With BEEF-vdW, on RPBE's structures, we obtain for the (112) surface of Pd6PtIn (C2/m) a BEEF-vdW hydrogen adsorption energy E_ads of -0.40 eV, a BEEF-vdW oxygen adsorption energy E_ads of 1.19 eV and a ΔE_H* − ΔE_O* from BEEF-vdW of -1.60 eV. Calculations on LiSbTe2 (R-3m) with r2SCAN+rVV10 yield a formation energy per atom of -0.5 eV per atom. With r2SCANh, we obtain for monoclinic ordered Cu2SiTe0.125Se2S0.875 (Pm) a volume of 20 Å³/atom. When K2MoO4 (C2/m) is measured, the volume is 18.21 Å³/atom (diffraction). With r²SCAN, we obtain for monoclinic K2MoO4 (C2/m) a volume of 18 Å³/atom. With r²SCAN, we obtain for tetragonal MnCo2Ga8 (I4/mmm) a formation energy per atom of -0.2 eV per atom. With r2SCAN+U, we obtain for Sr7Cu16VO24 (P1) (remark: the magnetic order is undecided) a maximum magnetic moment on an individual atom of 1.47 μB and a saturation magnetization of 0.06 T. Calculations on CuRhSnS4 (P4122) with HSE06 yield a computed Eg^dir of 2.05 eV and a computed SOC-corrected band gap of 2.00 eV. With the study of a defect (r2SCAN+rVV10, against HSE06's band edges), we obtain for interstitial N in monoclinic Cu2HgSiTe3S (Cm) a defect formation energy (DFE) with EF at the center of the band gap, under defect-favoring growth conditions of 3.92 eV and a ΔEf of the interstitial (EF at mid-gap, μ of the pure element) of 1.76 eV. With r2SCAN+rVV10, we obtain for Sr2Zn2As3 (C2/m) (species: O2) an exothermicity of the O2 uptake reaction of 7.27 eV per molecule and a first-step gravimetric O2 capacity of 1.1 %. Calculations on the (10-1) face of honeycomb layered Na3BiNi2O6 with r2SCAN+U yield a surface energy per unit area of 0.9 J m⁻². As measured, Cu2HgGeTe4 (I-42m) has a density of 6.743 g/cm³ (tetragonal, calculated from X-ray cell). With r2SCAN+rVV10, we obtain for stannite Cu2HgGeTe4 (I-42m) a density ρ of 6.71 g cm⁻³, a ΔE vs. competing phases of 1 meV per atom, a cohesive energy of the solid of 3.01 eV per atom and a N(EF) of 0.03 per eV per atom. With r²SCAN, we obtain for the (110) face of pyrochlore Gd2Sn2O7 a VBM depth below vacuum of 4.9 eV.